formula & symmetry & system & method & volume per atom [Å^3/atom] & observed \\
\hline
N2SeSn2 & #194 & - & PBEsol & 15.8 & - \\
Fe2GeHf & #225 & - & M06-SX & 13.0 & - \\
Cr2TiV5 & #139 & - & r2SCAN & 13.1 & - \\
AsKNaRb & #186 & - & rSCAN & 34.3 & - \\
Li2NbS4V & #187 & - & r2SCAN-L & 15.1 & - \\
Ba2Mg5Si3 & P4mm & - & r2SCAN & 25.5 & - \\
BP & P63/mmc & -1.5% biaxial strain in the (0001) plane & GFN1-xTB (tight binding) & 16.5 & unstrained BP (F-43m): volume 11.77 Å³/atom (diffraction) \\
Ag2BiScSe4 & #38 & - & r2SCAN & 27.7 & - \\